1. In2O3 (space group R3m, no. 160): PET-OMat-S (machine-learned potential) orientation-averaged phonon thermal conductivity at 300 K 5.117 W/m-K, lattice thermal conductivity κ⊥ (normal to c) at 300 K 5.165 W/m-K, lattice contribution to the c-axis thermal conductivity at 300 K 5.020 W/m-K, average κL at 300 K (isotopically pure) 5.121 W/m-K; vs observed: In2O3 (Ia-3): thermal conductivity 15 W/(m K) (single crystal, 300 K), thermal conductivity 10 W/(m K) (300 K), thermal conductivity 13.1 W/(m K) (300 K)
2. ordered Ge0.125Si0.875 (space group P-4m2, no. 115), biaxially strained by +3% in the (001) plane: PET-OMat-S (machine-learned potential) orientation-averaged phonon thermal conductivity at 300 K 55.61 W/m-K, lattice thermal conductivity κ⊥ (normal to c) at 300 K 67.26 W/m-K, lattice contribution to the c-axis thermal conductivity at 300 K 32.31 W/m-K, average κL at 300 K (isotopically pure) 60.90 W/m-K
3. GaAl2P2As (space group P3m1, no. 156), -1% [11-20] uniaxial strain: PET-OMAD-S (machine-learned potential) orientation-averaged phonon thermal conductivity at 300 K 36.48 W/m-K, lattice thermal conductivity κ⊥ (normal to c) at 300 K 40.78 W/m-K, lattice contribution to the c-axis thermal conductivity at 300 K 27.89 W/m-K, average κL at 300 K (isotopically pure) 36.96 W/m-K
4. Al3P2As (space group C222, no. 21), external pressure of 3 GPa: PET-OMat-S (machine-learned potential) orientation-averaged phonon thermal conductivity at 300 K 37.76 W/m-K, average κL at 300 K (isotopically pure) 37.76 W/m-K
5. ordered Hf0.5Zr0.5O2 (space group I-4m2, no. 119), external pressure of 7.5 GPa: PET-OMat-S (machine-learned potential) orientation-averaged phonon thermal conductivity at 300 K 10.21 W/m-K, lattice thermal conductivity κ⊥ (normal to c) at 300 K 12.83 W/m-K, lattice contribution to the c-axis thermal conductivity at 300 K 4.980 W/m-K, average κL at 300 K (isotopically pure) 10.26 W/m-K
6. Zr3GeO8 (space group C2/m, no. 12): DFT (PBEsol) (remark: doubtful) orientation-averaged phonon thermal conductivity at 300 K 5.703 W/m-K, average κL at 300 K (isotopically pure) 5.737 W/m-K
7. Na4SeS (space group P4/mmm): DFT (PBEsol) orientation-averaged phonon thermal conductivity at 300 K 3.579 W/m-K, lattice thermal conductivity κ⊥ (normal to c) at 300 K 3.681 W/m-K, lattice contribution to the c-axis thermal conductivity at 300 K 3.375 W/m-K, average κL at 300 K (isotopically pure) 3.605 W/m-K
8. Li3P (space group Pm-3n, no. 223): PET-OMAD-S+D3(BJ) (machine-learned potential) orientation-averaged phonon thermal conductivity at 300 K 22.70 W/m-K, average κL at 300 K (isotopically pure) 24.89 W/m-K
9. 1T-HfS2: r²SCAN+D3(BJ) orientation-averaged phonon thermal conductivity at 300 K 13.94 W/m-K, lattice thermal conductivity κ⊥ (normal to c) at 300 K 19.41 W/m-K, lattice contribution to the c-axis thermal conductivity at 300 K 2.995 W/m-K, average κL at 300 K (isotopically pure) 14.05 W/m-K
10. InGaAl2Sb4 (space group P-42m, no. 111): PET-OMat-S+D3(BJ) (machine-learned potential) (remark: doubtful) orientation-averaged phonon thermal conductivity at 300 K 13.32 W/m-K, lattice thermal conductivity κ⊥ (normal to c) at 300 K 13.42 W/m-K, lattice contribution to the c-axis thermal conductivity at 300 K 13.11 W/m-K, average κL at 300 K (isotopically pure) 13.43 W/m-K
11. Cd6SSe5 (space group P3m1, no. 156): PET-OMat-S (machine-learned potential) orientation-averaged phonon thermal conductivity at 300 K 6.541 W/m-K, lattice thermal conductivity κ⊥ (normal to c) at 300 K 6.408 W/m-K, lattice contribution to the c-axis thermal conductivity at 300 K 6.808 W/m-K, average κL at 300 K (isotopically pure) 6.686 W/m-K
12. ZnTe (space group R3m, no. 160): r2SCAN meta-GGA orientation-averaged phonon thermal conductivity at 300 K 15.06 W/m-K, lattice thermal conductivity κ⊥ (normal to c) at 300 K 15.51 W/m-K, average κL at 300 K (isotopically pure) 15.60 W/m-K; vs observed: ZnTe (F-43m): thermal conductivity 0.18 W/(cm K) (300 K, lattice part)
13. KTaO3 (space group Pm-3m, no. 221): PET-OMat-S (machine-learned potential) orientation-averaged phonon thermal conductivity at 300 K 10.78 W/m-K, average κL at 300 K (isotopically pure) 10.84 W/m-K; vs observed: thermal conductivity 13.1 W/(m K) (300 K)
14. anatase HfO2 (space group I41/amd): r2SCAN meta-GGA (remark: doubtful: two programs disagree under PBEsol) orientation-averaged phonon thermal conductivity at 300 K 18.81 W/m-K, lattice thermal conductivity κ⊥ (normal to c) at 300 K 23.25 W/m-K, lattice contribution to the c-axis thermal conductivity at 300 K 9.930 W/m-K, average κL at 300 K (isotopically pure) 18.89 W/m-K; vs observed: HfO2 (phase not stated): thermal conductivity 1.1 W/(m K) (298 K), thermal conductivity 1.7 W/(m K)
15. Na2Mg2SbAs (space group P4mm, no. 99), 1/1 superlattice: DFT (PBEsol) (remark: doubtful: two programs disagree under PBEsol) orientation-averaged phonon thermal conductivity at 300 K 1.488 W/m-K, lattice thermal conductivity κ⊥ (normal to c) at 300 K 1.724 W/m-K, lattice contribution to the c-axis thermal conductivity at 300 K 1.018 W/m-K, average κL at 300 K (isotopically pure) 1.513 W/m-K
16. BaMg2N2 (space group P-3m1, no. 164): r2SCAN meta-GGA orientation-averaged phonon thermal conductivity at 300 K 5.625 W/m-K, lattice thermal conductivity κ⊥ (normal to c) at 300 K 6.612 W/m-K, lattice contribution to the c-axis thermal conductivity at 300 K 3.651 W/m-K, average κL at 300 K (isotopically pure) 5.690 W/m-K